Simulation summary

formula & space group & system & functional & remark & result & observed \\
\hline
Zr$_2$SnCGe$_2$ & I$\bar{4}$m2 & ε$_{biax}$ = -3% in the (001) plane & r²SCAN & - & mean atomic volume 23.3 Å^3/atom & - \\
TiCoCu$_2$ intermetallic & P4mm & - & PBE & - & enthalpy of formation -0.10 eV/atom & - \\
Zr$_3$Si$_3$N$_8$ & C2 & - & MACE-MPA-0 (machine-learned potential) & without LO-TO splitting & highest optical phonon frequency at Γ 761 1/cm & - \\
lead tantalum telluride PbTaTe$_3$ & P6$_3$/mmc & - & WC & - & electronic density of states near the Fermi level (within about 0.2 eV) 0.565 states/eV per atom & - \\
vanadium hafnium sulfide VHfS$_4$ & C2/m & - & LDA & doubtful & mean atomic volume 17.9 Å^3/atom & - \\
SnRb$_2$Br$_4$Cl$_2$ & I4/mmm & - & PBEsol & - & cell length a 7.444 Å; c-axis length 10.36 Å; calculated density 3.936 g/cm^3; avg. NN distance r$_{NN}$ 2.800 Å & - \\
ZrSiO4 & Imm2 & +2.4% shear strain between [100] and [001] & PET-OMat-S (machine-learned potential) & - & ΔE vs. the undeformed cell 0.694 meV per atom; shear stress σ$_s$ 0.399 GPa & - \\
MoWSeTe$_3$ & P3m1 & ε$_{biax}$ = +2.4% in the (0001) plane & rev-vdW-DF2 & - & cell length a 3.571 Å; c-axis length 13.67 Å; calculated density 8.159 g/cm^3; avg. NN distance r$_{NN}$ 2.696 Å; shortest bond length from Mo to its first coordination sphere 2.592 Å; first-shell Mo bond distance (max.) 2.753 Å & - \\
CdI2-type hafnium(IV) selenide & - & at 4 GPa & PBE+D3(BJ) & - & change in cell volume -8.160 % & - \\
strontium tin niobium oxide Sr$_2$SnNbO$_6$ & P4/mmm & - & WC & - & electronic density of states near the Fermi level (within about 0.2 eV) 0.348 states/eV per atom & - \\
Mo$_4$Re intermetallic & C2/m & ε$_{biax}$ = +0.5% in the (001) plane & PBEsol & - & cell length a 12.92 Å; b-axis length 4.431 Å; c-axis length 2.694 Å; calculated density 12.40 g/cm^3; avg. NN distance r$_{NN}$ 2.688 Å; shortest bond length from Mo to its first coordination sphere 2.679 Å & - \\
ordered Hf$_{0.5}$Zr$_{0.5}$O$_2$ & Pc & ε$_{biax}$ = +2% in the (010) plane & PET-OMat-S (machine-learned potential) & - & mean atomic volume 11.7 Å^3/atom & - \\
ordered InTe$_{0.5}$Se$_{0.5}$ & Cm & uniaxial strain ε = -1.6% along [100] & PBE+D3(BJ) & doubtful: the gap is so narrow that the bands may be inverted & m$_e$* 0.06 m_e & - \\
rubidium lanthanum manganese oxide RbLaMnO$_3$ & C2/m & - & PBE+U & - & max. atomic spin moment m$_s$ 4.470 μB & - \\
SnCO$_4$ & Cc & - & PW91 & - & calculated E$_g$ 1.60 eV & - \\
AlW$_6$SiC$_4$ & P$\bar{6}$m2 & uniaxial strain ε = -1% along [1$\bar{1}$00] & PBEsol & - & cell length a 3.044 Å; c-axis length 17.93 Å; calculated density 13.83 g/cm^3; avg. NN distance r$_{NN}$ 2.213 Å; shortest bond length from W to its first coordination sphere 2.086 Å; first-shell W bond distance (max.) 2.191 Å & - \\
Ni2In-type GaPtMn & - & - & PBEsol & doubtful: it includes the strain energy of another functional's geometry & enthalpy of formation -0.38 eV/atom & - \\
MnFePtNi$_5$ intermetallic & Pmmm & - & SevenNet-0 (machine-learned potential) & - & lowest q = 0 optical phonon frequency ν$_{opt}$ (minus sign if imaginary) 79.85 1/cm & - \\
TiNbMo$_2$ intermetallic & Imm2 & ε$_{biax}$ = -0.75% in the (001) plane & PBE & - & first-shell Ti bond distance (max.) 3.190 Å; strain along the (001) plane normal 0.769 % & - \\
AlGa$_2$BP$_4$ & Cm & - & PBEsol & - & reciprocal of the direction-averaged inverse hole effective mass 0.255 m_e & - \\
Pb3AsPO8 & R3m & - & LDA & - & calculated min. direct gap 3.188 eV & - \\
ordered Cd$_{0.5}$Zn$_{0.5}$S & P$\bar{4}$m2 & - & PBEsol & doubtful: the k-mesh, or the interpolation on it, may be too coarse & mean clamped-ion dielectric constant 6.326 & - \\
NiGeC & F$\bar{4}$3m & - & PBE & - & enthalpy of formation 1.05 eV/atom & - \\
ordered Ga$_{0.6}$Al$_{0.4}$Sb & R3m & uniaxial strain ε = -1.5% along [11$\bar{2}$0] & PBE & - & cell length a 4.400 Å; c-axis length 53.97 Å; calculated density 4.849 g/cm^3; avg. NN distance r$_{NN}$ 2.681 Å; shortest bond length from Ga to its first coordination sphere 2.679 Å; first-shell Ga bond distance (max.) 2.694 Å & - \\
iron monoselenide & F$\bar{4}$3m & - & LDA & not the ground state & mean atomic volume 17.2 Å^3/atom & FeSe (P4/nmm): volume = 19.65 Å³/atom (293 K, diffraction) \\
potassium palladium arsenide KPd$_2$As$_2$ & P4/mmm & - & PBE+U & - & mean atomic volume 21.1 Å^3/atom & - \\
potassium silver telluride K$_5$AgTe$_3$ & P$\bar{6}$2m & at 2 GPa & r2SCANh & - & calculated E$_g$ 2.01 eV & - \\
ordered ZnSe$_{0.5}$Te$_{0.5}$ & R3m & uniaxial strain ε = -2% along [0001] & Stillinger-Weber (force field) & - & lowest q = 0 optical phonon frequency ν$_{opt}$ (minus sign if imaginary) 76.43 1/cm & - \\
ordered RuP$_{0.5}$As$_{0.5}$ & Pmc2$_1$ & shear strain of +4.5% between the [010] and [001] directions & PET-MAD-S 1.6 (machine-learned potential) & - & ΔE vs. the undeformed cell 6.806 meV per atom; shear stress σ$_s$ 3.054 GPa & - \\
Bi$_5$SbSe$_2$Te$_7$ & P3m1 & - & PET-OMat-S+D3(BJ) (machine-learned potential) & - & elastic constant C$_{44}$ 25.21 GPa; VRH Poisson's ratio 0.300 & - \\
orthorhombic tridymite (silicon(IV) oxide) & C222$_1$ & uniaxial strain ε = -1% along [010] & PET-OMat-S (machine-learned potential) & - & ΔE vs. the undeformed cell 0.374 meV per atom; uniaxial stress σ (positive in tension) -0.745 GPa & - \\
hafnium niobium oxide Hf$_3$NbO$_8$ & P$\bar{4}$m2 & - & LDA & - & mean atomic volume 10.4 Å^3/atom & - \\